Simulation summary

formula	space group	system	functional	formation energy from the elements [eV atom⁻¹]	expt.
KTlHg2Te4	I-42m, tetragonal	-	r2SCAN+rVV10	-0.29	-
Rh4(CO2)(CO3)4	P4/nmm, tetragonal	non-spin-polarized	r2SCAN+rVV10	-1.09	-
TaCo3Ru4	Im-3m, cubic	non-spin-polarized	r2SCAN	0.33	-
Ca2YP	P4/nmm, tetragonal	-	r2SCAN	-0.93	-
TaNb2Te5	C2/m, monoclinic	-	r2SCAN+rVV10	-0.50	-
Ga2Ge3Bi5	I4/mmm, tetragonal	-	r2SCAN+rVV10	0.21	-
NbNi2As3	Pmmn, orthorhombic	-	r2SCAN+rVV10	-0.45	-
ferric arsenate (FeAsO4)	I4_1md, tetragonal	-	r2SCAN+U	-1.48	FeAsO4 (P21/c): formation enthalpy -899 kJ/mol (298.15 K, calorimetry)